Computed values

PBEsol gives SrZn2Sb2 (strontium zinc antimonide) (P-3m1, No. 164) (ε_[11-20] = -1.5%, uniaxial) a density of states within about 0.2 eV of the Fermi level of 0.040 states/eV per atom, an energy relative to the unstrained cell of 1.480 meV/atom and a uniaxial stress, positive in tension of -1.143 GPa. In the lab, Al2O3 (R-3c) shows a volume of 8.50 Å³/atom (diffraction). PET-OMAD-S (machine-learned potential) gives Al2O3 (C2/c) a volume of 11.7 Å³/atom. PBE gives Ca2TiMnO6 (calcium titanium manganese oxide) (Fm-3m, No. 225) (remark: not the ground state) a largest spin moment on one atom of 2.640 μB. GW (G0W0@PBE) predicts that NaH (sodium hydride) (Fm-3m, No. 225) has a calculated band gap of 6.13 eV. rev-vdW-DF2 predicts that NbWSe4 (niobium tungsten selenide) (Cm, No. 8) has a lattice constant a of 12.89 Å, a lattice constant b of 3.383 Å, a lattice constant c of 5.855 Å, a density of 7.798 g/cm³, a mean distance to the nearest neighbour of 2.558 Å and a β of the conventional cell of 98.72 °. PBE gives Sn2ZrTiO6 (tin zirconium titanium oxide) (P4mm, No. 99) a hole mass (harmonic mean over directions) of 0.541 m_e. r2SCAN gives InGaPAs (Pm) a calculated band gap of 0.71 eV. PBE gives TiVCrN3 (titanium vanadium chromium nitride) (P3m1, No. 156) (lattice fixed to that of TiVMoN3) a net moment of 0.42 μB/atom. PBEsol gives Hf3NiSi4 (hafnium nickel silicide) (Pm, No. 6) (lattice fixed to that of Ti3NiSi4) a calculated band gap of 0.00 eV. LDA gives CdZn3S2Te2 (P-4m2, No. 115) a calculated smallest direct gap of 0.541 eV. PW91 gives GeMoCS (P-6m2) a density of states within about 0.2 eV of the Fermi level of 0.545 states/eV per atom. PET-OMat-S (machine-learned potential) gives Mn3Co6Zn2Sb (manganese cobalt zinc antimonide) (P-3m1, No. 164) an energy of formation of -0.07 eV/atom.